Calculated properties

Rb4I3BrF4 [Amm2, #38] | PET-MAD-S 1.6 (machine-learned potential) | volume 29 Å³/atom
FeCo3Sn8 [P422, #89] | PET-OMat-S (machine-learned potential) | volume 19 Å³/atom
LuScIn2 [P4/mmm, #123] | GAM | volume 25 Å³/atom
dinickel boride [I4/mcm, #140], at 3 GPa | PET-MAD-S 1.6 (machine-learned potential) | volume 8 Å³/atom; vs measured: Ni2B (I4/mcm) at ambient pressure: volume 8.82 Å³/atom (diffraction)
In5AlSb4As2 [P3m1, #156] | hybrid DFT (HSE06) | volume 32 Å³/atom
CaRuIrAs2 [I-4m2, #119] | r2SCAN+SOC | volume 19 Å³/atom
RuRh [P4/mmm, #123] | PET-OMAD-S (machine-learned potential) | volume 13 Å³/atom
MgAgSn [F-43m, #216] | r2SCAN+SOC | volume 23 Å³/atom
Mg5S4Se [C2/m] | hybrid DFT (HSE06) | volume 18 Å³/atom
MoAl5 [R-3c, #167] | MS1 | volume 15 Å³/atom; vs measured: volume 15.47 Å³/atom (diffraction)
LaZn3Si [I4mm, #107] | HISS+SOC | volume 19 Å³/atom
KNa2CuO2 [I4mm, #107] | DFT-PBEsol | volume 17 Å³/atom
AsF4 [P1, #1], at 6 GPa | rVV10 | volume 12 Å³/atom
Ba2ZrPbO6 [Fm-3m, #225] | DFT (r2SCAN) | volume 15 Å³/atom
MoMnFeAl [P4mm, #99], +3.6% biaxial strain in the (100) plane | hybrid DFT (HSE06) | volume 13 Å³/atom
Ru2Pt [I4/mmm, #139] | SOGGA | volume 14 Å³/atom
Heusler TiNi2In | DFT (r2SCAN) | volume 14 Å³/atom
CsCl-type cobalt monosilicide, -2.25% biaxial strain in the (001) plane | DFT (r2SCAN) | volume 10 Å³/atom
GeSiC [Imm2], -1.5% uniaxial strain along [100] | r2SCAN+rVV10 | volume 14 Å³/atom
MgZnSb2O7 [C2] | DFT (LDA) | volume 13 Å³/atom
CsPN2 [Fd-3m, #227] | hybrid DFT (HSE06) | volume 14 Å³/atom
BaMg2Cu2 [I4/mmm, #139] | MS1 | volume 24 Å³/atom
Sr2BaBN3 [P4/mmm] | DFT (r2SCAN) | volume 19 Å³/atom
Au2Al [Fm-3m, #225] | BLYP | volume 20 Å³/atom